{"formula": "cubic NaBrO3", "sg": "P213, cubic", "measured": "shear modulus = 16.68 GPa (cubic, single crystal, 298 K, Hill average of single-crystal constants, adiabatic, ultrasonic pulse), Poisson's ratio = 0.263 (cubic, single crystal, 300 K, Hill average of single-crystal constants, adiabatic, ultrasonic pulse), C11 = 63.5 GPa (77 K, ultrasonic pulse superposition), C12 = 19.1 GPa (cubic, single crystal, 298 K)", "xc": "LDA", "G (polycrystalline average) [GPa]": 22.9, "orientation-averaged Young's modulus [GPa]": 58.1, "polycrystalline Poisson's ratio ν": 0.266, "stiffness matrix element C11 [GPa]": 77.7, "stiffness matrix element C12 [GPa]": 23.2, "stiffness matrix element C13 [GPa]": 23.2}
{"formula": "monoclinic LaPO4", "measured": "shear modulus = 52 GPa (monazite), Young's modulus = 140 GPa (monazite)", "xc": "r²SCAN", "G (polycrystalline average) [GPa]": 53.8, "orientation-averaged Young's modulus [GPa]": 140, "stiffness matrix element C11 [GPa]": 253, "stiffness matrix element C12 [GPa]": 74.6, "stiffness matrix element C13 [GPa]": 71.1, "stiffness matrix element C44 [GPa]": 47.0}
{"formula": "α-Al2O3", "measured": "shear modulus = 162 GPa (corundum), Young's modulus = 380 GPa (corundum, synthetic), Poisson's ratio = 0.24 (corundum), C11 = 496.8 GPa (sapphire, single crystal, 298 K, resonance), C12 = 163 GPa (corundum, single crystal, adiabatic), C13 = 117.2 GPa (sapphire, single crystal)", "xc": "HSEsol", "G (polycrystalline average) [GPa]": 169, "orientation-averaged Young's modulus [GPa]": 419, "polycrystalline Poisson's ratio ν": 0.238, "stiffness matrix element C11 [GPa]": 513, "stiffness matrix element C12 [GPa]": 172, "stiffness matrix element C13 [GPa]": 129}
{"formula": "A15 Mo3Si", "sg": "Pm-3n, cubic", "measured": "Young's modulus = 304.11 GPa, C11 = 505 GPa (single crystal, nanoindentation)", "xc": "OFR2", "G (polycrystalline average) [GPa]": 139, "orientation-averaged Young's modulus [GPa]": 354, "polycrystalline Poisson's ratio ν": 0.279, "stiffness matrix element C11 [GPa]": 501, "stiffness matrix element C12 [GPa]": 151, "stiffness matrix element C13 [GPa]": 151}